First-principles data

Y2O5Se (space group P21/m)
functional: r2SCAN+rVV10
magnetic moment per atom: 0.00 μB/atom

YLiTe2 (space group I-42d)
functional: r2SCAN+rVV10
magnetic moment per atom: 0.00 μB/atom

L10 CdPd
functional: GGA-PBE
magnetic moment per atom: 0.00 μB/atom

LaLiP (space group P63/mmc)
functional: BEEF-vdW
magnetic moment per atom: 0.19 μB/atom

CsBi2F7 (space group Cmmm)
functional: r²SCAN
magnetic moment per atom: 0.00 μB/atom

RhNi7Ce2P (space group Amm2)
functional: r²SCAN
remark: the magnetic order is undecided
magnetic moment per atom: 0.00 μB/atom

Co2HfGe (space group Fm-3m)
functional: r²SCAN
magnetic moment per atom: 0.50 μB/atom

B2 RhZr
functional: r2SCAN+rVV10
magnetic moment per atom: 0.00 μB/atom

Ga2Pt3LiCs (space group P-4m2)
functional: GGA-PBE
magnetic moment per atom: 0.00 μB/atom

LuHfPt2 (space group Pmmn)
functional: r2SCAN+rVV10
magnetic moment per atom: 0.00 μB/atom

C15 Ir2Gd
functional: r²SCAN
magnetic moment per atom: 2.35 μB/atom
expt.: saturation moment per atom 2.28 μB (cubic Laves)

Bi2Ba2O5 (space group Pbam)
functional: r2SCAN+rVV10
magnetic moment per atom: 0.00 μB/atom

CoS2 (space group Pnnm)
functional: r²SCAN
magnetic moment per atom: 0.33 μB/atom
expt.: CoS2 (pyrite, Pa-3): saturation moment per atom 0.3033 μB (single crystal, magnetometry)

CuCaSi (space group P63/mmc)
functional: r²SCAN
magnetic moment per atom: 0.00 μB/atom

Ga2Pd2Ac (space group I4/mmm)
functional: r²SCAN
magnetic moment per atom: 0.00 μB/atom

YTe5 (space group Cmcm)
functional: r2SCAN+rVV10
magnetic moment per atom: 0.00 μB/atom